Calculated properties

1. Ti2Ni2Pd (space group C2/m): hybrid DFT (HSE06) theoretical Eg 0.00 eV
2. Hf5Mo (space group Cmmm): DFT (r2SCAN) (remark: without LO-TO splitting) top zone-centre optical mode 194 cm^-1
3. BaGeO (space group R-3m): HSE12s DOS within ~0.2 eV of EF 0.237 states/eV per atom
4. Zr8Pd (space group I4/mmm): DFT (r2SCAN) lowest ω_opt(Γ) (< 0 if imaginary) -45.44 cm^-1
5. HHgOF (space group Pnma): TPSS average electron effective mass 0.45 m_0
6. BeTe (space group P42/mnm): vdW-DF2 atomic volume 25.3 Å^3/atom
7. ZrCoNiSi2 (space group I-4m2), -2% uniaxial deformation along [001]: hybrid DFT (HSE06) (remark: without LO-TO splitting) top zone-centre optical mode 507 cm^-1
8. Be5Se2Te3 (space group I-4m2): GFN1-xTB (tight binding) incompressibility 86 GPa
9. MgAgAs-type LuNiSb: hybrid DFT (HSE06) theoretical minimum direct energy gap 1.515 eV
10. Ba2ZrS2Te2 (space group I4/mmm): MGGAC average electron effective mass 0.33 m_0
11. In4GaP2Sb3 (space group R3m), (0001) biaxial strain, ε = +1%: SevenNet-l3i5+D3(BJ) (machine-learned potential) (remark: without LO-TO splitting) top zone-centre optical mode 355 cm^-1
12. InVO2 (space group R-3m), shear strain of +1.5% between the [0001] and [1-100] directions: PET-OMat-S (machine-learned potential) (remark: without LO-TO splitting) top zone-centre optical mode 523 cm^-1
13. BiSb3S4Te2 (space group Pm): r²SCAN+D3(BJ) reciprocal of the direction-averaged inverse hole effective mass 0.491 m_0, Voigt–Reuss–Hill shear modulus 15.86 GPa, polycrystalline Young's modulus (Hill) 39.71 GPa, largest normal-mode wavenumber at the simulation cell's Brillouin-zone center 281.5 cm^-1, ν (Hill average) 0.252
14. Hf2Zr2O (space group P-3m1): DFT (LDA) atomic volume 17.7 Å^3/atom
15. Ga4SnSb2Se (space group I-42m): r²SCAN0 theoretical minimum direct energy gap 1.351 eV
16. C16 Zr2Ni (space group I4/mcm): PET-OMat-S (machine-learned potential) enthalpy of formation -0.33 eV per atom; vs experiment: formation enthalpy = -93.61 kJ/mol (298 K, direct synthesis calorimetry)
17. MgCd3S2Te2 (space group Amm2): PET-MAD-S 1.6 (machine-learned potential) atomic volume 29.4 Å^3/atom
18. Mg2MnHf3Ir6 (space group Immm): BEEF-vdW theoretical Eg 0.00 eV
19. CdHg3Zn4S8 (space group P3m1): Stillinger-Weber (force field) Voigt–Reuss–Hill shear modulus 30.12 GPa, polycrystalline Young's modulus (Hill) 80.69 GPa, elastic modulus C11 131.4 GPa, elastic modulus C12 63.08 GPa, elastic modulus C13 58.98 GPa, elastic modulus C33 128.5 GPa
20. NiAg2In4 (space group R-3m): DFT (PBEsol) incompressibility 72 GPa
21. PbGe8Si3 (space group P3m1): DFT (LDA) (remark: without LO-TO splitting) top zone-centre optical mode 391 cm^-1
22. Ba2HfS4 (space group I4/mmm), (001) biaxial strain, ε = -2.25%: DFT (r2SCAN) length of lattice vector a 4.835 Å, lattice constant c 16.00 Å, ρ_calc 5.162 g/cc, average nearest-neighbor distance 2.665 Å, min. Ba–1NN distance 3.111 Å, first-shell Ba bond distance (max.) 3.432 Å; vs experiment: unstrained Ba2HfS4 (I4/mmm): a = 4.834, c = 15.842 Å (powder X-ray diffraction)
23. A15 W, (001) biaxial strain, ε = +1.5%: PET-OMat-S (machine-learned potential) lowest ω_opt(Γ) (< 0 if imaginary) 94.88 cm^-1
24. LiNbOsPb (space group F-43m): DFT (PBEsol) atomic volume 16.2 Å^3/atom